| formula | symmetry | lab value | theory | result |
|---|---|---|---|---|
| Mn5Si3-type Zr5Si3 | P63/mcm | a = 7.886 Å (hexagonal) | r²SCAN | a-axis lattice constant 7.997 angstrom; c-axis lattice parameter 5.573 angstrom |
| orthorhombic vanadium pentoxide | Pmmn, no. 59 | a = 3.545, b = 11.498, c = 4.345 Å (diffraction, on the paper's own axes) | optB86b-vdW | a-axis lattice constant 3.545 angstrom; unit-cell parameter b 11.618 angstrom; c-axis lattice parameter 4.317 angstrom |